DFT results

Formula & Space group & Case & Theory & Remark & Highest optical phonon frequency at Γ [cm⁻¹] & experiment \\
\hline
4H-ZnS & - & - & GGA-PBEsol & without LO-TO splitting & 338 & ZnS (F-43m): highest zone-centre phonon 277.5 cm⁻¹ (16 K, Raman scattering) \\
YGa2 & P6/mmm & - & LDA & without LO-TO splitting & 282 & - \\
delafossite CuAlO2 & R-3m & +0.75% uniaxial strain along [11-20] & GGA-PBEsol & without LO-TO splitting & 752 & unstrained CuAlO2 (delafossite, R-3m): highest zone-centre phonon 767 cm⁻¹ (powder, Raman spectroscopy) \\
HfNiGe & F-43m, cubic & - & GGA-PBEsol & without LO-TO splitting & 250 & - \\